{"formula": "Al3CoTi2", "sg": "R-3m", "case": "pressurized to 4 GPa", "xc": "SevenNet-l3i5 (machine-learned potential)", "lowest optical phonon at the zone centre (negative if imaginary) [cm⁻¹]": 60.69}
{"formula": "Al2Au2InNiTi3", "sg": "Amm2", "case": "lattice fixed to that of Ti3Ir2NiInAl2", "xc": "HSE", "density of states within about 0.2 eV of the Fermi level [states/eV per atom]": 0.397}
{"formula": "GeI2SSr4", "sg": "P2/m", "xc": "r²SCAN", "remark": "doubtful", "mean electron mass [electron masses]": 0.35}
{"formula": "Ga3In5P8", "sg": "R3m", "xc": "r²SCAN", "volume [Å³ per atom]": 23.7}
{"formula": "C2HfN2Nb3", "sg": "Pmmm", "xc": "r²SCAN", "density of states within about 0.2 eV of the Fermi level [states/eV per atom]": 0.380}
{"formula": "Cl5Cs2GeI", "sg": "I4mm", "case": "under biaxial strain of +1.5% in the (110) plane, other dimensions fixed", "xc": "r²SCAN", "calculated band gap [eV]": 1.55}
{"formula": "TiVW", "sg": "P4/nmm", "xc": "r²SCAN", "resistivity times mean free path, ρλ (along c) [10⁻¹⁶ Ω m²]": 14.48}
{"formula": "cubic tungstia", "case": "applied [001]–[110] shear of +6.75%", "xc": "HSE", "mean distance to the nearest neighbour [Å]": 1.892, "shortest distance from O to its first shell of neighbours [Å]": 1.892, "longest distance from O to its first shell of neighbours [Å]": 1.892}
{"formula": "Hf2NiTa", "sg": "P4/mmm", "xc": "GGA-PBEsol", "remark": "without LO-TO splitting", "top optical phonon [cm⁻¹]": 179}
{"formula": "NaPbSb", "sg": "F-43m", "xc": "r²SCAN", "volume [Å³ per atom]": 34.6}
{"formula": "Ir5Co", "sg": "P4/mmm", "xc": "r²SCAN", "net moment [μB per atom]": 0.33}
{"formula": "AgAu2CoIn", "sg": "P3m1", "xc": "r²SCAN", "lowest optical phonon at the zone centre (negative if imaginary) [cm⁻¹]": 56.44}
{"formula": "Ag2AlCu5", "sg": "I4/mmm", "xc": "HSE", "remark": "doubtful: it includes the strain energy of another functional's geometry", "energy of formation [eV per atom]": -0.01}
{"formula": "GaH6Y", "sg": "R-3m", "xc": "GGA-PBEsol", "energy of formation [eV per atom]": -0.05}
{"formula": "skippenite (Bi2Se2Te)", "sg": "R-3m", "case": "+1.5% biaxial strain in the (0001) plane", "lab value": "unstrained Bi2Se2Te (rhombohedral tetradymite-type, R-3m): highest zone-centre phonon 159 cm⁻¹ (300 K, polarised micro-Raman)", "xc": "LDA", "remark": "without LO-TO splitting", "top optical phonon [cm⁻¹]": 163}
{"formula": "AlC4HfTa2", "sg": "Pmmm", "xc": "GGA-PBEsol", "volume [Å³ per atom]": 10.9}